Simulation summary

| compound | symmetry | method | cell volume per atom [Å³ per atom] | expt. |
|---|---|---|---|---|
| frankdicksonite (BaF$_2$) | - | r²SCAN+rVV10 | 19.5 | volume = 19.86 Å³/atom (diffraction) |
| Sb$_8$Te$_3$ | No. 12 | rev-vdW-DF2 | 31.8 | - |
| Ag$_2$GeS$_2$Te | No. 44 | DFT-PBEsol | 24.4 | - |
| Sn$_4$TeS$_7$ | No. 156 | HSE06+D3 | 24.9 | - |
| Al$_2$Rh$_2$Ge | No. 164 | HISS | 15.0 | - |
| Pt$_3$Pd$_5$W | No. 44 | DFT-PBEsol | 14.7 | - |
| HfNbTaTiC4 | P-1 | DFT-PBEsol | 11.0 | - |
| Cu$_9$NiPt$_2$ | No. 164 | r²SCAN+rVV10 | 11.9 | - |
| Ca$_2$KCsSb$_2$ | No. 99 | DFT (r2SCAN) | 41.8 | - |
| BaAsF | Cmcm | PET-MAD-S 1.6 (machine-learned potential) | 23.9 | - |
| Ga$_2$Ir$_3$La$_3$ | No. 63 | r²SCAN+D3(BJ) | 21.8 | - |
| Ni$_2$RhW | No. 123 | MACE-MPA-0 (machine-learned potential) | 12.9 | - |